DFT results

trigonal SnSi2Ge3 (space group P3m1) by B3LYP -> theoretical band gap 1.02 eV
trigonal CCr2 (space group P-3m1) by MACE-MPA-0 (machine-learned potential) -> formation energy -0.09 eV per atom
cubic ordered CsTa0.5Nb0.5O3 (space group Fm-3m) by PBEsol (remark: without LO-TO splitting) -> highest zone-center phonon frequency 764 cm⁻¹
CaAl2Si2 (space group P-3m1) by WC -> formation energy -0.32 eV per atom
GeC (space group P-6m2) by PBE -> formation energy 1.56 eV per atom
trigonal AuBNCl (space group P3m1) by vdW-DF-cx (remark: doubtful) -> density of states within about 0.2 eV of the Fermi level 0.315 states/eV per atom
cubic SnNiRhMn (space group F-43m), at 20 GPa by PBE -> density of states within about 0.2 eV of the Fermi level 0.678 states/eV per atom, mean Fermi velocity 4.238 10⁵ m/s, spin polarisation near the Fermi level -32.32 %, largest spin moment on one atom 3.594 μB
hexagonal erbium disilicide, -3% biaxial strain in the (0001) plane by CHGNet 0.3.0 (machine-learned potential) -> energy relative to the unstrained cell 17.49 meV/atom, mean in-plane stress, positive in tension -5.878 GPa
rhombohedral ordered Hg0.8Zn0.2Se (space group R3m), +1% uniaxial strain along [0001] by PBEsol -> energy relative to the unstrained cell 0.539 meV/atom, uniaxial stress, positive in tension 0.646 GPa
cubic MnV (space group Pm-3m) by LDA -> bulk modulus 282 GPa
monoclinic PbMgC2N4 (space group C2/m) by PET-OMAD-S (machine-learned potential) -> lowest optical phonon at the zone centre (negative if imaginary) 89.54 cm⁻¹
tetragonal FeCu2GeS4 (space group I-42m) by PBEsol -> density of states within about 0.2 eV of the Fermi level 0.316 states/eV per atom, spin polarisation near the Fermi level -53.78 %, largest spin moment on one atom 2.881 μB [experimental value: ordered moment 3.5 μB (for Fe, 4.2 K, powder neutron diffraction)]
tetragonal La2Sb (space group I4/mmm), +0.8% biaxial strain in the (001) plane by PBEsol -> density of states within about 0.2 eV of the Fermi level 1.351 states/eV per atom, energy relative to the unstrained cell 1.130 meV/atom, mean in-plane stress, positive in tension 0.807 GPa
rhombohedral TaZr (space group R-3m) by LDA (remark: doubtful: it includes the strain energy of another functional's geometry) -> formation energy 0.27 eV per atom
rhombohedral ordered Al0.5Ga0.5N (space group R3m) by MACE-MPA-0 (machine-learned potential) -> formation energy -0.99 eV per atom
orthorhombic lanthanum aluminum oxide (space group Imma), -3% biaxial strain in the (001) plane by r2SCAN+rVV10 -> hole mass (harmonic mean over directions) 0.969 m_e